compound, symmetry, case, measured, method, remark, result
Kr, "Im-3m, #229", 2 GPa, "Kr (solid, Fm-3m) at ambient pressure: band gap 11.7 eV", SCAN0, -, computed smallest direct gap 9.930 eV
Rh3NiGa2, "P-3m1, #164", -, -, PBEsol, -, electronic density of states near the Fermi level (within about 0.2 eV) 0.948 states/eV per atom; spin polarisation near the Fermi level -20.68 %; maximum atom-resolved spin moment 0.430 Bohr magnetons
HfSn2PtS8, "P3m1, #156", (0001) plane strained biaxially by +3.6%, -, TM, -, median energy of optical transitions 4.098 eV
Cs2RbVF6, P-1, -, -, PBE+U, -, E_f -3.2 eV atom⁻¹
Ti3Te, "Pm-3n, #223", -, -, MS-PBEl, -, average volume per atom 17 Å^3/atom
Mg4Pt2GaGe, P-6m2, -, -, r2SCAN, doubtful: two programs disagree under PBEsol, refractive index n (λ = 193 nm) 1.328
Cu5In2Sn, "I4/mmm, #139", -, -, PET-OMat-S (machine-learned potential), without LO-TO splitting, highest phonon wavenumber at q = 0 (without LO–TO splitting) 216 cm-1
Sc6S2Se2Te5, "C2/m, #12", 1.5 GPa, -, HSE06+D3, doubtful: the result may have an error that comes from the set-up or the analysis, longest Sc bond length in the first coordination shell 2.952 angstrom
Li3CeSb2, "P-3m1, #164", "[11-20], [1-100] shear strain component = +1.2%", -, PBEsol, -, reflectance at 589 nm 44.23 %; refractive index n (λ = 589 nm) 3.542; k at 589 nm 2.185; refractive index n (λ = 193 nm) 0.901; k at 193 nm 2.261
CaHfSiO5, "C2/c, #15", -, -, r2SCAN, -, E_f -3.5 eV atom⁻¹
Ga3N2P, "Cmc21, #36", -, -, GW (G0W0 from r2SCAN), -, computed band-gap energy 2.9 eV
CoRh3Bi4P4, "P1, #1", (100) plane strained biaxially by -2%, -, CHGNet 0.3.0 (machine-learned potential), -, E(ε) − E(0) 3.504 meV per atom; average in-plane stress (σ_xx + σ_yy)/2 (tensile > 0) -1.385 GPa
RuNiCu5Al, "Pmm2, #25", -, -, r2SCAN, -, E_f 0.0 eV atom⁻¹
Pb2ZrO2Se2, "I4/mmm, #139", +3% [110] uniaxial strain, -, SOGGA, -, average volume per atom 20 Å^3/atom
Ca2MnS3, P-3m1, -, -, PBEsol, not the ground state, ρ_calc 3.161 g/cm3; mean nearest-neighbor separation 2.699 angstrom; lattice constant a 3.868 angstrom; length of lattice vector c 9.375 angstrom; mean bond length between the Mn site and its 6 nearest neighbours 2.615 angstrom
C15 HfNi2, -, -, -, WC, -, electronic density of states near the Fermi level (within about 0.2 eV) 0.650 states/eV per atom
La6GeTe3S2, "C2/m, #12", +1.2% [010] uniaxial strain, -, r2SCAN, -, lattice constant a 7.550 angstrom; lattice parameter b 13.27 angstrom; length of lattice vector c 7.834 angstrom; ρ_calc 6.059 g/cm3; mean nearest-neighbor separation 3.067 angstrom; minimum first-shell distance around La 2.993 angstrom
Mg3La3NiPd2, "P-62m, #189", "(10-10) in-plane biaxial strain of +2%, no out-of-plane cell relaxation", -, MACE-MPA-0 (machine-learned potential), -, E(ε) − E(0) 7.168 meV per atom; average in-plane stress (σ_xx + σ_yy)/2 (tensile > 0) 2.278 GPa
Cr5Se4, "I4/m, #87", -, -, r2SCAN, "doubtful: the average over energy may be far from the value at the Fermi level itself, and can even change the other way", electronic density of states near the Fermi level (within about 0.2 eV) 0.376 states/eV per atom
Ta4Au, "Fmmm, #69", -, -, PBEsol, -, average volume per atom 17 Å^3/atom
Sr2NI, "R-3m, #166", -, "a = 4.005, c = 23.055 Å (150 K, diffraction)", HSE06, -, ρ_calc 4.874 g/cm3; mean nearest-neighbor separation 2.856 angstrom; lattice constant a 4.002 angstrom; length of lattice vector c 23.30 angstrom; mean bond length between the N site and its 6 nearest neighbours 2.656 angstrom
Rh7Cd, Fm-3m, -, -, PBEsol, -, lowest ω_opt(Γ) (< 0 if imaginary) 90.31 cm-1
Ir3Pd2Cu, "P-3m1, #164", 3 GPa, -, WC, -, electronic density of states near the Fermi level (within about 0.2 eV) 1.360 states/eV per atom
Ce2PdIn8, P4/mmm, "+3% uniaxial strain along [100], other dimensions held", -, PBEsol, -, maximum atom-resolved spin moment 0.563 Bohr magnetons; E(ε) − E(0) 7.505 meV per atom; uniaxial stress (tension positive) 3.407 GPa